At the HSEsol level, Cu$_{2}$SnS$_{3}$ (100) (Cmc2$_{1}$, orthorhombic) (film thickness 11.4 Å) shows an ionization energy of 5.62 eV. As measured, Cu2SnS3 (Cc) has an ionisation energy of 5.18 eV (powder, photoemission yield spectroscopy).